DFT results

We ran MACE-MPA-0 (machine-learned potential) on Ti2V2SiC2 (C2/m) (remark: doubtful: it relaxed to a cell whose proportions differ from the given one's by over 8%) and found that its cell volume per atom is 13.2 A^3/atom.

We ran DFT (PBEsol) on monoclinic BaCuBiSe₃ (No. 11) and found that its cell volume per atom is 27.2 A^3/atom.

When rhombohedral Ti₂Co₃Ir₃ (No. 166) is calculated with DFT (PBEsol), the cell volume per atom is 12.8 A^3/atom.

As measured, MgMnGe (P4/nmm) has a volume of 17.21 Å³/atom (diffraction). When tetragonal MgMnGe (No. 129) is calculated with MACE-MPA-0 (machine-learned potential), the cell volume per atom is 16.7 A^3/atom.

We ran PET-MAD-S 1.6 (machine-learned potential) on monoclinic AgCu₇ (No. 10) and found that its cell volume per atom is 12.2 A^3/atom.

When Nb2Pt (C2/m) is calculated with MACE-MPA-0 (machine-learned potential), the cell volume per atom is 17.2 A^3/atom.

When ZnCdHg3S2Te3 (Pm) is calculated with PET-OMat-S+D3(BJ) (machine-learned potential), the cell volume per atom is 29.7 A^3/atom.

We ran DFT (PBEsol) on cubic K₂CoF₆ (No. 225) (remark: doubtful) and found that its cell volume per atom is 14.5 A^3/atom.

When tetragonal CrFePd₂Pt₄ (No. 123) is calculated with DFT (PBEsol), the cell volume per atom is 14.3 A^3/atom.

We ran HSE06+D3(BJ) on orthorhombic Ca₄H₂F₂BrCl₃ (No. 42) and found that its cell volume per atom is 16.9 A^3/atom.

We ran SevenNet-0 (machine-learned potential) on tetragonal ScPd₄Au₃ (No. 139) and found that its cell volume per atom is 16.7 A^3/atom.

When tetragonal Nb₄Sn₃ (No. 139) is calculated with DFT (PBEsol), the cell volume per atom is 19.2 A^3/atom.

When orthorhombic HfPd₈Al₂ (No. 71) is calculated with DFT (r2SCAN), the cell volume per atom is 15.4 A^3/atom.

We ran DFT (PBEsol) on monoclinic Nb₅VMo₆Si₄ (No. 5) and found that its cell volume per atom is 14.9 A^3/atom.

When tetragonal zirconium monofluoride (No. 131) is calculated with DFT (PBEsol), the cell volume per atom is 15.9 A^3/atom.

When orthorhombic LiFeO₃ (No. 52) is calculated with DFT (r2SCAN) (remark: not the ground state), the cell volume per atom is 8.9 A^3/atom.

We ran hybrid DFT (HSE06) on monoclinic ZnSbTe₂Cl (No. 12) and found that its cell volume per atom is 29.6 A^3/atom.

When MnAu3 (P63/mmc) is calculated with DFT (PBEsol) (remark: not the ground state), the cell volume per atom is 16.4 A^3/atom.

When monoclinic Pt₇Ag₅ (No. 10) is calculated with DFT (r2SCAN), the cell volume per atom is 15.9 A^3/atom.

Measurements on CsCoF3 (R-3m) find a volume of 16.69 Å³/atom (diffraction). We ran DFT (PBEsol) on hexagonal CsCoF₃ (No. 194) and found that its cell volume per atom is 17.2 A^3/atom.

We ran DFT (PBEsol) on monoclinic Sc₈Ir₂CuAu₃In₂ (No. 6) and found that its cell volume per atom is 18.6 A^3/atom.

We ran DFT (PBEsol) on FeRuZn6 (Cmcm) (remark: not the ground state) and found that its cell volume per atom is 13.0 A^3/atom.

When hexagonal La₃RhZn₃Sn₂ (No. 189) is calculated with DFT (r2SCAN), the cell volume per atom is 24.1 A^3/atom.

When monoclinic Pt₅PdCo₅Ni (No. 8) is calculated with PET-OMat-S (machine-learned potential), the cell volume per atom is 13.4 A^3/atom.

When tetragonal Mn₃CoNi₄Al₈ (No. 139) is calculated with DFT (PBEsol), the cell volume per atom is 11.9 A^3/atom.

When monoclinic Ba₂Sr₂Au₄As₃P (No. 5) is calculated with PET-MAD-S 1.6 (machine-learned potential), the cell volume per atom is 25.9 A^3/atom.

When monoclinic SrSb₂ (No. 11) is calculated with DFT (PBEsol), the cell volume per atom is 30.3 A^3/atom.

We ran WC on tetragonal Nb₄Fe₂NiPtSn₄ (No. 82) and found that its cell volume per atom is 18.0 A^3/atom.

When tetragonal CdZnGe₂As₄ (No. 82) is calculated with PET-MAD-S 1.6+D3(BJ) (machine-learned potential), the cell volume per atom is 23.5 A^3/atom.

When rhombohedral Ca₂Pt₃Cu (No. 166) is calculated with hybrid DFT (HSE06), the cell volume per atom is 18.2 A^3/atom.

When cubic In₆Ga₂PtO₈ (No. 225) is calculated with HISS+SOC, the cell volume per atom is 14.5 A^3/atom.

When Ta2V2CrRh (Pm) is calculated with DFT (r2SCAN), the cell volume per atom is 14.6 A^3/atom.